DFT results

compound, symmetry, system, functional, result, experiment
Bi4O7, P-1, +1% biaxial strain in the (001) plane, PBEsol, calculated band gap 1.0 eV, "unstrained Bi4O7 (P-1): band gap 1.82 eV (powder, UV-vis diffuse reflectance)"
ZnAl2SnAs4, I-42m, -, HSE06, volume 24 Å³ per atom, -